According to MGGAC, ordered Sn0.2Ge0.8S0.2Se0.8 (space group R3m) has a computed direct gap E_g,dir of 0.554 eV. According to PBEsol, Ag2Co2TiSe6 (space group P-31m) has a mean atomic volume of 19.3 Å^3/atom. According to PBEsol, NiPt2Cu4 (space group R3m) has a theoretical density of 13.28 g cm⁻³, an average nearest-neighbor distance of 2.522 Å, an a-axis lattice constant of 2.639 Å, a c-axis lattice parameter of 43.72 Å and a mean distance between the platinum site and the 12 closest atoms of 2.692 Å. At the LDA level, ordered SnSe0.25S1.25Te0.5 (space group P1) (remark: doubtful: it includes the strain energy of another functional's geometry) shows a ΔE_f of -0.35 eV/atom. At the PBEsol level, Y2FeAu (space group P4/mmm) shows an a-axis lattice constant of 3.406 Å, a c-axis lattice parameter of 6.989 Å, a theoretical density of 8.819 g cm⁻³, an average nearest-neighbor distance of 2.938 Å, a smallest first-neighbour distance of gold of 3.057 Å and a longest Au–X distance (X = first-shell neighbor) of 3.494 Å. At the rVV10 level, C2N2Te3 (space group Pnma) ((100) in-plane biaxial strain of +3.6%) shows a mean atomic volume of 26.5 Å^3/atom. According to HSE06, Bi2O2Te (bismuth oxytelluride) (space group I4/mmm) (-0.5% [110] uniaxial strain) has an a-axis lattice constant of 3.964 Å, a c-axis lattice parameter of 12.73 Å, a theoretical density of 9.591 g cm⁻³, an average nearest-neighbor distance of 2.546 Å, a smallest first-neighbour distance of oxygen of 2.330 Å and a longest O–X distance (X = first-shell neighbor) of 2.330 Å. Experimentally, unstrained Bi2O2Te (tetragonal layered, I4/mmm) has a = 3.98, c = 12.7 Å. According to HSE12s, NbW5 (space group C2/m) has a mean atomic volume of 16.0 Å^3/atom.